DFT results

PBEsol run on RbK2ScCl6 [R-3], +1.5% uniaxial strain along [11-20] (remark: without LO-TO splitting) finished: highest phonon wavenumber at q = 0 (without LO–TO splitting) = 283 cm-1
PBEsol run on lutetium(III) oxide [#148] (remark: without LO-TO splitting) finished: highest phonon wavenumber at q = 0 (without LO–TO splitting) = 620 cm-1 [measured: Lu2O3 (Ia-3): highest zone-centre phonon = 612 cm⁻¹ (Raman)]
PET-MAD-S 1.6 (machine-learned potential) run on Ba3NiO4 [#139], using the Ba3PtO4 cell parameters (remark: without LO-TO splitting) finished: highest phonon wavenumber at q = 0 (without LO–TO splitting) = 526 cm-1
rVV10 run on elemental sulfur [#63], P = 4 GPa (remark: without LO-TO splitting) finished: highest phonon wavenumber at q = 0 (without LO–TO splitting) = 710 cm-1 [measured: S (orthorhombic (rhombic), Fddd) at ambient pressure: highest zone-centre phonon = 477 cm⁻¹ (100 K, Raman-active Ag internal mode, Raman scattering)]
r2SCAN run on O4SnW [#52], (100) in-plane biaxial strain of +0.75% (remark: without LO-TO splitting) finished: highest phonon wavenumber at q = 0 (without LO–TO splitting) = 973 cm-1 [measured: unstrained O4SnW (Pnna): highest zone-centre phonon = 778 cm⁻¹ (powder, micro-Raman spectroscopy)]
PET-OMat-S (machine-learned potential) run on N2TaV [#174] (remark: without LO-TO splitting) finished: highest phonon wavenumber at q = 0 (without LO–TO splitting) = 713 cm-1
PET-OMat-S (machine-learned potential) run on Al5As2BiP2 [#160] (remark: without LO-TO splitting) finished: highest phonon wavenumber at q = 0 (without LO–TO splitting) = 430 cm-1
HSE06+D3(BJ) run on vanadium(IV) sulfide [#160], uniaxial strain ∥ [1-100]: -3.6%, transverse dimensions constant (remark: without LO-TO splitting) finished: highest phonon wavenumber at q = 0 (without LO–TO splitting) = 497 cm-1 [measured: unstrained VS2 (P-3m1): highest zone-centre phonon = 390 cm⁻¹ (powder, 5 K, far-infrared absorption in a CsI pellet)]
PBEsol run on HfMn3Ti2V6 [#71] (remark: without LO-TO splitting) finished: highest phonon wavenumber at q = 0 (without LO–TO splitting) = 309 cm-1
r2SCAN run on AlCo4Nb [#216], +0.75% strain applied along the [001] axis (remark: without LO-TO splitting) finished: highest phonon wavenumber at q = 0 (without LO–TO splitting) = 397 cm-1
r2SCAN run on Fe2PdPt [#123] (remark: without LO-TO splitting) finished: highest phonon wavenumber at q = 0 (without LO–TO splitting) = 245 cm-1
PET-OMAD-S (machine-learned potential) run on GeO8Si2Sn [#71] (remark: without LO-TO splitting) finished: highest phonon wavenumber at q = 0 (without LO–TO splitting) = 873 cm-1